{"compound": "ZnAl2O4 spinel", "space_group": "Fd-3m", "system": "+0.5% uniaxial strain along [110]", "method": "PET-OMat-S (machine-learned potential)", "energy relative to the unstrained cell [meV/atom]": 0.204, "uniaxial stress, positive in tension [GPa]": 1.364}
{"compound": "Gd2C", "space_group": "#166", "method": "DFT (r2SCAN)", "magnetic moment [μB per atom]": 5.16, "expt.": "saturation moment per atom = 5.2 μB (anti-CdCl2-type layered rhombohedral, single crystal, 2 K, vibrating sample magnetometry)"}
{"compound": "Fe4CoNi2", "space_group": "#42", "system": "+2% isotropic strain within the (001) plane", "method": "DFT (r2SCAN)", "volume [Å³ per atom]": 11.6}
{"compound": "chalcopyrite-type CuPN2", "system": "-0.8% isotropic strain within the (100) plane", "method": "DFT (r2SCAN)", "electron effective mass [electron masses]": 0.40}
{"compound": "C6BrI2N3O6", "space_group": "#5", "method": "rVV10", "mean distance from the Br site to its first shell of neighbours [Å]": 1.896}
{"compound": "WRuNi2", "space_group": "#139", "method": "hybrid DFT (HSE06)", "calculated band gap [eV]": 0.00}
{"compound": "SnPb3S2SeTe", "space_group": "#107", "method": "PET-MAD-S 1.6 (machine-learned potential)", "remark": "without LO-TO splitting", "highest zone-center phonon [cm⁻¹]": 208}
{"compound": "MgHfNi4", "space_group": "#216", "system": "-1.2% isotropic strain within the (001) plane", "method": "LAK", "density of states within about 0.2 eV of the Fermi level [states/eV per atom]": 0.673}
{"compound": "KYbBr3", "space_group": "Pm-3m", "method": "ωB97X", "remark": "4f levels left out", "calculated band gap [eV]": 9.35}
{"compound": "WZr2Mo2C5", "space_group": "#160", "method": "DFT (r2SCAN)", "volume [Å³ per atom]": 11.4}
{"compound": "C6Cl4O2", "space_group": "P21/c", "system": "+1.5% biaxial strain in the (001) plane", "method": "CHGNet 0.3.0+D3(BJ) (machine-learned potential)", "remark": "doubtful: it relaxed to a cell whose proportions differ from the given one's by over 8%", "mean in-plane stress, positive in tension [GPa]": 0.146}
{"compound": "SrPd2Si2", "space_group": "#129", "method": "PET-OMat-S (machine-learned potential)", "volume [Å³ per atom]": 18.9}
{"compound": "Ba4Hf3RuO12", "space_group": "#123", "method": "hybrid DFT (HSE06)", "largest spin moment on one atom [μB]": 1.554}
{"compound": "CuInSn", "space_group": "#216", "method": "PET-MAD-S 1.6 (machine-learned potential)", "lowest optical phonon at the zone centre (negative if imaginary) [cm⁻¹]": 116.0}
{"compound": "BaSrBiSbO6", "space_group": "#216", "method": "MS-PBEl", "volume [Å³ per atom]": 15.9}
{"compound": "BeZrIrAl", "space_group": "#111", "method": "DFT (LDA)", "remark": "doubtful: it includes the strain energy of another functional's geometry", "energy relative to the F-43m order [meV/atom]": 116.7}
{"compound": "Ca2UAs2O10", "space_group": "#12", "method": "r2SCAN+D3(BJ)", "remark": "doubtful", "hole mass (harmonic mean over directions) [m_e]": 3.319}
{"compound": "Zn3Se2Te", "space_group": "#157", "method": "N12", "formation energy [eV per atom]": -0.54}
{"compound": "PtZn2Sn", "space_group": "#194", "method": "DFT (r2SCAN)", "density [g/cm³]": 10.42, "mean distance to the nearest neighbour [Å]": 2.588, "lattice constant a [Å]": 4.528, "lattice constant c [Å]": 7.983, "mean distance from the Sn site to its 3 nearest neighbours [Å]": 2.614}
{"compound": "Sm-type Li", "method": "hybrid DFT (HSE06)", "density of states within about 0.2 eV of the Fermi level [states/eV per atom]": 0.402, "mean Fermi velocity [10⁵ m/s]": 9.390, "energy relative to the bcc structure [meV/atom]": -5.96}
{"compound": "ordered Sb2AsTe0.5S1.5", "space_group": "#8", "system": "uniaxial [010] strain of -0.8%", "method": "HSE06+D3", "volume [Å³ per atom]": 25.7}
{"compound": "Ru8Ni", "space_group": "#139", "method": "PET-OMat-S (machine-learned potential)", "bulk modulus [GPa]": 277}
{"compound": "AuI", "space_group": "#63", "method": "r2SCAN+D3(BJ)", "remark": "doubtful: it relaxed to a cell whose proportions differ from the given one's by over 8%", "formation energy [eV per atom]": -0.18, "expt.": "AuI (P42/ncm): formation enthalpy = 0 eV/atom (powder, 298.15 K, evaluated thermochemical table)"}
{"compound": "ordered ScGa0.5Al1.5", "space_group": "#166", "method": "HSE03", "remark": "without LO-TO splitting", "highest zone-center phonon [cm⁻¹]": 451}